Formula & Symmetry & System & experiment & Theory & Remark & Volume [Å³/atom] \\
\hline
ZrAgAl & I4mm, tetragonal & - & - & r²SCAN & - & 18.2 \\
Mg$_3$PtZn$_2$ & P4/mmm, tetragonal & - & - & HISS & - & 17.0 \\
Y$_2$Ti$_3$MnAl$_4$C$_2$ & Fmmm, orthorhombic & - & - & r2SCAN+rVV10 & not the ground state & 16.7 \\
L21 ScCu$_2$In & - & - & volume 16.09 Å³/atom (diffraction) & HSE & - & 16.4 \\
TaPt & Pmma, orthorhombic & - & - & GGA-PBEsol & - & 15.9 \\
Zr$_2$PdAl$_2$ & P4/mbm, tetragonal & - & - & r²SCAN & - & 18.4 \\
W$_4$Ag & I4/m, tetragonal & - & - & r2SCAN+SOC & - & 16.2 \\
MgHfZnGa & Pmmm, orthorhombic & (010) biaxial strain, ε = +0.75% & - & GGA-PBEsol & - & 17.2 \\
Sr4N2HI & R-3m & - & - & PET-OMat-S (machine-learned potential) & - & 23.8 \\
alpha-silver aluminium oxide & - & - & AgAlO2 (P63/mmc): volume 11.09 Å³/atom (diffraction) & LDA & - & 10.6 \\
Al5N2P2As & R3m & -2% uniaxial strain along [1-100] & - & r²SCAN & - & 16.4 \\
TiMo$_3$B$_4$ & Pmm2, orthorhombic & - & - & r²SCAN & - & 10.3 \\
YHBrI & P6$_3$mc, hexagonal & - & - & r2SCAN+D3(BJ) & - & 24.4 \\
WZ aluminium arsenide & - & - & AlAs (F-43m): volume 22.67 Å³/atom (diffraction) & GAM & - & 24.0 \\
Hf3TiS8 & C2/m & - & - & PET-OMAD-S (machine-learned potential) & - & 20.6 \\
ZnPd$_5$Al$_4$ & P4/mmm, tetragonal & - & - & r²SCAN & - & 14.2 \\